Calculated properties

PBEsol run on monoclinic ordered CaCu2Se1.5S0.5 (#8) finished: conduction-band effective mass = 0.12 m0
HISS run on monoclinic In3Te2S2 (#12) finished: theoretical energy band gap = 0.00 eV
PET-MAD-S 1.6 (machine-learned potential) run on orthorhombic MgZn2S2Te (#44) finished: K0 = 58 GPa
LDA run on hexagonal LiRuAs (#189) finished: theoretical energy band gap = 0.00 eV
HSE06 run on TiGa2Al (I4/mmm) finished: cell volume per atom = 15.4 A^3/atom
PBEsol+DMFT run on cubic ZnRh2Ga (#225) finished: theoretical energy band gap = 0.00 eV
HSE06 run on orthorhombic W2IrNi (#25), uniaxial strain ε = +1.5% along [100] (remark: without LO-TO splitting) finished: highest phonon wavenumber at q = 0 (without LO–TO splitting) = 229 cm-1
r2SCAN run on rhombohedral CuGePTe (#160) finished: DOS near EF (about ±0.2 eV) = 0.291 states/eV per atom, average band velocity magnitude at EF = 4.301 10⁵ m/s
HSE06 run on tetragonal LiFeF4 (#82) finished: largest atomic spin magnetic moment = 4.078 μB
PBEsol run on monoclinic Nb5W (#12) (remark: without LO-TO splitting) finished: highest phonon wavenumber at q = 0 (without LO–TO splitting) = 220 cm-1
r2SCAN run on Ba2SrSnO (P4/mmm) finished: aggregate shear-wave velocity VS = 2.381 km s⁻¹, θD from the mean sound velocity = 249.4 K
r2SCAN run on chalcopyrite magnesium silicon diphosphide, uniaxial strain ε = -2% along [110] finished: lowest optical phonon frequency at Γ (imaginary shown as negative) = 128.8 cm-1, mean electronic dielectric constant ε∞ = 7.710, directionally averaged long-wavelength refractive index = 2.777; vs experiment: unstrained MgSiP2 (I-42d): electronic permittivity = 7.423 (single crystal, in the basal plane, ellipsometry)
r2SCAN+SOC run on hexagonal TiN (titanium(III) nitride) (#189) finished: DOS near EF (about ±0.2 eV) = 0.843 states/eV per atom
PET-OMat-S (machine-learned potential) run on Ta3NbRh4In2 (Amm2) finished: cell volume per atom = 17.2 A^3/atom
BEEF-vdW run on hexagonal TaSiC2 (#186) finished: formation enthalpy = 0.07 eV per atom
WC run on cubic AuSbSn (#216) finished: cell volume per atom = 26.0 A^3/atom
WC run on cubic ZrAuAl (#216) finished: hole effective mass (harmonic mean over directions) = 0.250 m0
PBEsol run on rhombohedral LaAuMn2 (#160) (remark: not the ground state) finished: lowest optical phonon frequency at Γ (imaginary shown as negative) = 39.85 cm-1
r2SCAN run on tetragonal Al2Se5 (#87), fixed In2Se5 cell finished: average nearest-neighbour interatomic distance = 2.506 Å, average nearest-neighbor distance at the 4-coordinate Al site = 2.478 Å
LDA run on tetragonal Mo2IrRh (#123) finished: DOS near EF (about ±0.2 eV) = 0.544 states/eV per atom, average band velocity magnitude at EF = 6.709 10⁵ m/s
PET-OMAD-S (machine-learned potential) run on tetragonal YLuNbAsO8 (#119) finished: cell volume per atom = 13.7 A^3/atom
r2SCAN+rVV10 run on trigonal ZrPt2S2Te4 (#156), at p = 1.5 GPa (remark: without LO-TO splitting) finished: highest phonon wavenumber at q = 0 (without LO–TO splitting) = 302 cm-1
HSE06 run on monoclinic NbMo5 (#10) finished: cell volume per atom = 15.7 A^3/atom
PBEsol run on tetragonal Nb3Mo2Ru (#123) finished: lowest optical phonon frequency at Γ (imaginary shown as negative) = 84.92 cm-1, ρph(300 K) in the ab plane = 13.05 micro-ohm cm, phonon-limited resistivity along the c axis at 300 K = 20.39 micro-ohm cm, EPC constant λ = 0.573, electron mean free path (EMFP) at 300 K = 7.280 nm
r2SCAN run on Mg2C3 (Pnnm), -3.6% biaxial strain in the (001) plane finished: εs = 9.6
MS0 run on SnCoGe (F-43m) finished: DOS near EF (about ±0.2 eV) = 0.505 states/eV per atom, average band velocity magnitude at EF = 5.910 10⁵ m/s
PBEsol run on tetragonal PoAlGaSe4 (#82) finished: εs = 15.5
revTPSS run on Nb5W3 (R32) finished: cell volume per atom = 17.4 A^3/atom
PET-OMat-S (machine-learned potential) run on orthorhombic ZrMo2CN2 (#44) finished: cell volume per atom = 11.1 A^3/atom
LDA run on hexagonal Ti2PtCuIn2 (#187) finished: DOS near EF (about ±0.2 eV) = 0.766 states/eV per atom
r2SCAN+D3(BJ) run on GaBP2 (R3m), +1% biaxial strain in the (0001) plane finished: theoretical energy band gap = 0.86 eV
PBEsol+DMFT run on tetragonal Pt3Pd (#139) finished: maximum dynamically screened moment of a d shell in the paramagnetic state = 0.078 μB, max. d-shell μ_inst = 0.788 μB, quasiparticle mass enhancement factor m*/mb = 1.028